First-principles data

Crystal, Space group, Case, Theory, Remark, Bulk elastic modulus [GPa], experiment
Fe, Fm3̄m, -, DFT-LDA, doubtful, 351, Fe (Im-3m): bulk modulus = 160 GPa (approximate value)
Co₂NiPd, Cmmm, -, EAM (force field), -, 167, -
CdSnPAs, R3m, -, PBE+D3(BJ), -, 52, -
S₂SeTeZn₄, Pmm2, -, MACE-MPA-0 (machine-learned potential), -, 55, -
cristobalite-type AsBO₄, I4̄, -, DFT-LDA, -, 57, "bulk modulus = 49 GPa (powder, high-pressure X-ray diffraction)"
BiPdY, F4̄3m, constrained to the YNiBi lattice, revPBE, -, 120, -
CuLiSb, P6₃mc, -, PET-OMAD-S (machine-learned potential), -, 66, -
AlAs₃GaIn, P3m1, -, MACE-MPA-0 (machine-learned potential), -, 59, -
Ge₃Ni₂Pt₂Si, Pm, -, PET-OMat-S (machine-learned potential), -, 143, -
C₂Ta₃, R3m, -, PET-OMAD-S (machine-learned potential), -, 248, -
delta′-NNb, -, input structure in space group P63/mmc, r2SCAN meta-GGA, -, 334, "NNb (hexagonal epsilon-NNb, P63/mmc): bulk modulus = 373.3 GPa (ceramic, 300 K, ultrasonic interferometry)"
Au, Fm3̄m, -, DFT (PBEsol), -, 177, bulk modulus = 180 GPa (fcc)
ordered Mg₀.₅Zn₀.₅O, Pmn2₁, -, rigid-ion Morse (force field), -, 121, -
Cu, Fm-3m, -, GFN1-xTB (tight binding), -, 72, "bulk modulus = 140 GPa (293 K, soft)"
CuF₃Li₂, I4/mmm, -, PET-MAD-S 1.6 (machine-learned potential), doubtful: it relaxed to a cell whose proportions differ from the given one's by over 8%, 79, -
HgNaSb, P6₃/mmc, -, DFT (PBEsol), -, 27, -
SnSiO4, F-43m, -, SevenNet-l3i5 (machine-learned potential), -, 98, -
MgAgAs-type AuLuSn, -, -, DFT (PBEsol), -, 96, -
ZrVMo2, P2/m, -, DFT (PBEsol), -, 192, -
Au₂HgSiTe₄, I4̄2m, -, DFT (PBEsol), -, 55, -
ordered Ta₀.₅Nb₀.₅N, Imm2, -, DFT (PBEsol), -, 350, -
CdS, P6₃mc, -, Stillinger-Weber (force field), -, 61, "CdS (wurtzite, P63mc): bulk modulus = 62 GPa (298 K)"
wurtzite InSb, -, -, PET-OMat-S+D3(BJ) (machine-learned potential), -, 38, "InSb (F-43m): bulk modulus = 48.1 GPa (single crystal, 0 K, ultrasonic pulses)"
PdNi3, P4/mmm, -, EAM (force field), -, 155, -
BiLiO₃, R3̄c, -, SevenNet-l3i5 (machine-learned potential), -, 96, -
Ga3SbBi2, P3m1, -, PET-OMAD-S (machine-learned potential), -, 43, -
GaB2As3, P3m1, on the lattice of AlB2As3, SevenNet-l3i5 (machine-learned potential), -, 76, -
LaO, Fm3̄m, constrained to the CeO lattice, r2SCAN meta-GGA, -, 209, -
HgPbTe₂, R3̄m, -, PET-OMAD-S (machine-learned potential), -, 45, -
GeSiV, Fdd2, -, MACE-MPA-0 (machine-learned potential), -, 170, -
BGaP₂, R3m, -, DFT (PBE), -, 103, -
ZnSe, P6222, -, PET-OMAD-S+D3(BJ) (machine-learned potential), -, 77, ZnSe (F-43m): bulk modulus = 62.4 GPa